Simulation summary

Ta$_{3}$MoGe$_{4}$Si$_{4}$ (I4mm); MACE-MPA-0 (machine-learned potential); elastic constant C44 109.2 GPa; highest zone-centre vibration of the computed cell 284.8 cm⁻¹; energy of mixing from TaGeSi and MoGeSi in the I4mm structure 10.67 meV/atom
Zn2NCl (P3m1), neutral Zn vacancy (3-fold site), under +2% of biaxial strain in the (0001) plane (on the ordered crystal's own axes), 36-atom cell, from the pure elements; PBE+D3(BJ); defect formation energy 3.49 eV
Sb2Se3 (Pnma), sheet, 1 layer; HSE06@PBE; calculated smallest direct gap 1.363 eV; vs experiment: bulk Sb2Se3 (Pnma): smallest direct gap 1.22 eV
InAlP$_{2}$ (P3m1), Pb replacing Al, 1/9 substitution; HSE03 (remark: doubtful); net spin moment of the cell 1 μB
ScAl2N3 (P63mc), neutral Sc interstitial, 48-atom cell, from the pure elements; PBEsol; defect formation energy 5.38 eV
Li$_{2}$FeCoP$_{2}$ (P$\bar{4}$m2), Na replacing Li, 1/8 substitution; SevenNet-l3i5 (machine-learned potential); substitution energy 0.69 eV
osbornite (TiN), (0 0 1) surface plane, 10.4 Å thick film; LDA; calculated band gap 0.00 eV; vs experiment: bulk TiN (rock-salt (B1), Fm-3m): band gap 0 eV (a metal, no gap)
Ta$_{2}$NbSnTe$_{4}$Se$_{4}$, two-dimensional (2D) nanosheet; PET-OMat-S (machine-learned potential) (remark: doubtful: the cell and its end members may not have kept one structure); energy of mixing from TaNbTe2Se2 and TaSnTe2Se2 as such sheets 28.69 meV/atom
Ti$_{4}$CN$_{3}$ (Pmmm), neutral C on the N site (site 1 of 2), calculated in a cell of 32 atoms; PBE; density of states within about 0.4 eV of the Fermi level 0.349 states/eV per atom
(11$\bar{2}$0) AgIn surface (P3m1), 9.8 Å thick film; PBE; mean distance to the nearest neighbour 2.874 Å; distance between the film's outermost nuclei 8.262 Å; shortest distance between two atoms 2.802 Å
YAg2 (I4/mmm), La substituting for Y, 1 in 9; LDA; lattice constant a 3.649 Å; lattice constant c 9.049 Å; mean distance from the doped site to its 10 nearest neighbours 3.048 Å; change in volume per atom 1.540 %
Co2NiAl (I4/mmm), (100) surface, 5.3 Å film; PBE; work function 4.53 eV
alpha-GeSe (Pnma), sheet, 2 layers; rev-vdW-DF2; cleavage energy 0.50 J/m2
(1 1 0) MnCoPdNi surface (Pmm2), 4.2 Å thick film; PBEsol; work function 4.89 eV
(1 0 0) In$_{3}$Ga$_{2}$P$_{3}$As$_{2}$ surface (Imm2), 4.1 Å thick film; PBE; mean distance to the nearest neighbour 2.450 Å; distance between the film's outermost nuclei 3.281 Å; shortest distance between two atoms 2.306 Å
(0 1 0) In$_{3}$PAsSb surface (Cm), 8.7 Å thick film; SCAN; ionization energy 5.05 eV
InPbTe2, (110) film, about 13 Å thick ({100} on the underlying cubic axes), with Sr for the outermost Pb; PBE; work function 3.96 eV
α-NbPd$_{3}$; PBEsol; lattice constant a 3.876 Å; lattice constant c 7.959 Å; vs experiment: a = 3.87, c = 7.96 Å (diffraction)
galena (PbS) (Fm$\bar{3}$m), (1 1 0) surface plane, 12.5 Å thick film; PBEsol; mean distance to the nearest neighbour 2.763 Å; distance between the film's outermost nuclei 10.41 Å; shortest distance between two atoms 2.745 Å
Ta$_{5}$NbN$_{6}$ (P$\bar{6}$), neutral vacant Ta site (site 2 of 4), relative to the pure elements, supercell of 36 atoms; PET-MAD-S 1.6 (machine-learned potential); defect formation energy 3.50 eV
Sc$_{3}$Ga$_{5}$BAl$_{3}$N$_{12}$ (P31m); r2SCAN; density 4.540 g/cm³; mean distance to the nearest neighbour 1.874 Å; lattice constant a 5.518 Å; lattice constant c 10.31 Å; mean distance from Ga to its 4 nearest neighbours 1.974 Å; mean distance from B to its 4 nearest neighbours 1.666 Å
alpha-Sr, Ba on a lattice site, 1/27 substitution; LDA (remark: doubtful: it includes the strain energy of another functional's geometry); substitution energy 0.01 eV
CuAu-type InGaP$_{2}$, neutral vacant In site, calculated in a cell of 32 atoms; PBEsol (remark: doubtful: the moment doesn't fit the electron count, so bands are partly filled on this k-mesh); net spin moment of the cell 0.789 μB; largest spin moment on one atom 0.147 μB
Si$_{4}$C$_{3}$Ge (P$\bar{4}$3m), Ga replacing Si, 1/32 substitution; LDA (remark: doubtful: it includes the strain energy of another functional's geometry); substitution energy 0.98 eV
rhombohedral BiFeO$_{3}$ (R3c), neutral Bi on the Fe site, relative to the pure elements, supercell of 30 atoms; PBEsol (remark: doubtful); defect formation energy 2.66 eV
(0 1 0) HfTiN surface (Cmmm), 14.9 Å thick film; rev-vdW-DF2; work function 3.66 eV
CdI2-type HfSe$_{2}$, two-dimensional (2D) nanosheet, 2L; PET-OMAD-S+D3(BJ) (machine-learned potential); cleavage energy 0.75 J/m2
FeIrAl2 (Fm-3m); WC (remark: doubtful); density of states within about 0.4 eV of the Fermi level 0.606 states/eV per atom
C (I4$_{1}$/amd), P on a lattice site, biaxial ε$_{∥}$ = -1% on (001), doping level 1/32; PBEsol; calculated widest gap near the Fermi level 3.123 eV; calculated gap between filled and empty levels 0.000 eV; vs experiment: undoped C (diamond, Fd-3m): band gap 5.5 eV (300 K)
Sb$_{2}$SeTe$_{2}$ (R3m), two-dimensional (2D) nanosheet, 2L; r2SCAN+rVV10 (remark: doubtful); electron affinity 5.05 eV
Ag3AuCd4Sb4 (P-43m); PET-OMAD-S (machine-learned potential); energy of formation -0.01 eV/atom
(11$\bar{2}$0) BAlN$_{2}$ surface (P3m1), 7.1 Å thick film; MS2 (remark: doubtful: it includes the strain energy of another functional's geometry); surface energy 1.17 J/m2